DFT results

## SnGeS2 [P4/mmm]
PBEsol results
average volume per atom: 21.4 Å³/atom

## anatase titanium dioxide [I4₁/amd, no. 141], (001)-plane biaxial strain: -1%
Buckingham (force field) results
average volume per atom: 11.2 Å³/atom
observed: unstrained TiO2 (I41/amd): volume 11.36 Å³/atom (diffraction)

## tetragonal TaSbO₅ [I4mm, no. 107], external pressure of 6 GPa
SevenNet-0 (machine-learned potential) results
average volume per atom: 17.8 Å³/atom

## monoclinic Cd₂Hg₂Se₃Te [Pm, no. 6]
Stillinger-Weber (force field) results
average volume per atom: 29.3 Å³/atom